First-principles data

Nd2InNbO7 [Imma, No. 74]; r2SCAN+rVV10; rigidity modulus: 87 GPa; Young's modulus: 225 GPa
Sc3HfSi8 [Pmm2]; Eliashberg theory (on r2SCAN's linear response, with PBEsol's spin-orbit correction); r2SCAN electronic specific heat coefficient γ, including any spin-orbit correction: 10.99 mJ/(mol K²); r2SCAN superconducting critical temperature from the anisotropic Eliashberg equations with any spin–orbit coupling (SOC) correction applied: 0.1 K; electron-phonon coupling constant λ: 0.35; superconducting T_c within the isotropic approximation to Eliashberg theory: 0.1 K; defect-free London length λ_L calculated with r2SCAN, including the spin-orbit correction if any: 50 nm; intrinsic coherence length ξ_0 (r²SCAN, SOC-corrected where applicable): 5403 nm
La2SbO(001) slab [P4/nmm, No. 129]; r²SCAN; E_surf: 0.55 J m-2
CuMn2S4 [Fd-3m], (100) surface; r²SCAN; E_surf: 0.53 J m-2
double perovskite La2MnTiO6, temperature: 300; HSE06; 4ph share of the total scattering rate of heat-carrying phonons at 300 K (HSE06 phonon BTE): 6.0 %; Λ_50 at 300 K (phonon BTE, HSE06): 40.8 nm
PbAuO2 [P-1, No. 2]; vdW-DF3-opt2; enthalpy of formation: -0.72 eV/atom
stannite Cu2BeSnS4; HSE06; calculated direct gap E_g^dir: 1.17 eV; calculated fundamental gap including spin–orbit effects: 1.17 eV
RuMo2Se4 [P-1, No. 2]; HSE06; calculated electronic band gap: 0.86 eV; vs experiment: RuMo2Se4 (Chevrel phase, R-3): band gap = 1.3 eV
Re3Ni4 [I4/mmm], (105) surface, no spin; r²SCAN; WF: 5.04 eV
Sc6ReO12 [R-3, No. 148]; r²SCAN (remark: the magnetic order is undecided); total magnetic moment per atom: 0.00 Bohr magnetons per atom
Ba5SbI4(110) slab [I4/m, No. 87]; r²SCAN; E_surf: 0.28 J m-2
Sc3IrAg2 [Cmmm, No. 65]; r²SCAN; total magnetic moment per atom: 0.00 Bohr magnetons per atom
L12 YPt3(211) slab; r²SCAN; E_surf: 1.89 J m-2
In3PTe3 [Cc]; TASK; calculated direct–fundamental bandgap difference (TASK): 0.00 eV
wurtz-stannite Cu2CdSiSe4; r2SCANh; total magnetic moment per atom: 0.00 Bohr magnetons per atom
MgBe2N2 [P-3m1], (10-11) surface; r2SCAN+rVV10; ionisation energy: 4.14 eV
SrP [P-62m, No. 189], temperature: 300, mass of: P, mass: 74.9; Boltzmann equation in r2SCAN, with P's mass set to 74.9; coherence fraction κ_C/(κ_P + κ_C) at 300 K from r2SCAN BTE calculations with one element's mass modified: 4.36 %; r2SCAN BTE 4ph share of heat-carrying phonon scattering at T = 300 K with mass substitution on one element: 7.6 %; phonon mean free path at 50% cumulative lattice thermal conductivity at 300 K (BTE, r2SCAN, one element's mass changed): 27.2 nm; a-axis lattice thermal conductivity κ_lat at 300 K with mass substitution on one element (r2SCAN, phonon BTE): 4.24 W m⁻¹ K⁻¹; b-direction κ_ph at 300 K from the Peierls–Boltzmann equation at the r²SCAN level, with one element assigned a different atomic mass: 4.24 W m⁻¹ K⁻¹; c-axis lattice thermal conductivity at 300 K from the Boltzmann transport equation in r2SCAN with the atomic mass of one element altered: 4.09 W m⁻¹ K⁻¹
tin dioxide [Pbcn, No. 60], temperature: 300, mass of: Sn, mass: 75.4; Boltzmann equation in PET-OMat, on a structure that the potential relaxed and DFT didn't, with Sn's mass set to 75.4; MLIP-BTE ⟨κ_l⟩ at 300 K with one element assigned a different mass: 23.67 W m⁻¹ K⁻¹; largest eigenvalue of the κ_l tensor at 300 K (Peierls–Boltzmann equation, machine-learned force field, mass of one species rescaled): 25.44 W m⁻¹ K⁻¹; lattice thermal conductivity along the least conductive direction at 300 K (BTE, machine-learned potential, atomic mass of one element changed): 21.71 W m⁻¹ K⁻¹; ratio of κ_ph along the most conductive direction to that along the least conductive at 300 K with one element assigned a different mass (Boltzmann transport, ML force field): 1.17; mean lattice thermal conductivity κ_l at 300 K from Boltzmann transport using an ML potential, with all elements monoisotopic and one assigned a different mass: 24.19 W m⁻¹ K⁻¹; mean frequency-normalised phonon broadening at 300 K from Boltzmann transport using an ML force field with one element's atomic mass artificially changed: 0.84 %
Sc5In [Cmcm, No. 63]; PBEsol (remark: the magnetic order is undecided); total magnetic moment per atom: 0.14 Bohr magnetons per atom
LaAsTe [Pnma, No. 62]; rev-vdW-DF2; total magnetic moment per atom: 0.00 Bohr magnetons per atom
BIBO (bismuth triborate); r2SCAN with independent particles and HSE06's gap; constringence: 41.3; difference in optical absorption threshold between polarizations: 0.33 eV; ε_∞ (IPA): 3.14; theoretical maximum solar cell efficiency for a film 500 nm thick: 0.0 %; absorption coefficient at 589 nm: 0.00 per μm; vs experiment: electronic permittivity = 3.3 (monoclinic, single crystal, along c, 300 K, polarized IR reflectivity)
sodium thiocyanate [Pnma, No. 62]; r2SCAN, averaged at 300 K, over all directions; direction-averaged hole mass: 2.05 m₀
Ag3Au2Sn [R32], (0001) surface; r²SCAN; E_surf: 0.79 J m-2
R-phase bismuth ferrite, temperature: 300, mass of: Bi, mass: 87.6; Boltzmann equation in r2SCAN+U, with Bi's mass set to 87.6; average frequency-normalised phonon broadening at 300 K from Boltzmann transport in r2SCAN+U with a modified mass for one element: 5.02 %; interband tunnelling share of the lattice thermal conductivity at 300 K (Boltzmann equation, r²SCAN+U, modified mass for one element): 14.61 %; relative contribution of four-phonon processes to the scattering of heat-carrying modes at 300 K, from the r²SCAN+U Boltzmann transport equation with the atomic mass of one element modified: 11.8 %; mean free path above which phonons carry half of the heat at 300 K (Boltzmann transport equation, r²SCAN+U, altered mass for one element): 42.2 nm